First-principles data

Cs3In3(PO4)4 in C2/c, #15 / r2SCAN meta-GGA / atomic volume 16.0 Å³/atom; vs lab value: volume 15.79 Å³/atom (293 K, diffraction)
Ba2IrPdZn6 in Fm-3m, #225 / r2SCAN meta-GGA / lightness (L*) 67 / color coordinate a* 5 / b* value -10 / CIE 1976 a,b chroma 11
Sr2Mg(BO3)2 in C2/m / r2SCAN meta-GGA / absolute value of eQV_zz/h at the magnesium nucleus 4.63 MHz / max. NQR freq. (Mg) 1.29 MHz / zz component of the B electric-field-gradient tensor in its principal axis system 2.70 ×10²¹ V/m² / B quadrupolar asymmetry parameter ηQ 0.04 / absolute value of eQV_zz/h at the boron nucleus 2.65 MHz / max. NQR freq. (B) 1.33 MHz
AgCuNiF6 in P-1, #2 / r2SCAN+U / Cu–F nearest-neighbor distance 1.87 Å / Ni–F nearest-neighbor distance 1.99 Å / Ag–F nearest-neighbor distance 2.11 Å